DFT results

CoC<sub>4</sub>N<sub>2</sub>H<sub>8</sub>O<sub>4</sub> [C2/m, No. 12]
functional: r2SCAN+rVV10
atomic volume: 8 Å³ per atom
experimental value: volume = 8.70 Å³/atom (120 K, diffraction)

Rh4Ag5 [I4/mmm]
functional: r²SCAN
atomic volume: 16 Å³ per atom

CdHg<sub>2</sub>S<sub>3</sub> [Cmc2<sub>1</sub>, No. 36]
functional: r²SCAN
atomic volume: 26 Å³ per atom

Ta3Nb2Fe [Cmmm]
functional: GGA-PBEsol
atomic volume: 16 Å³ per atom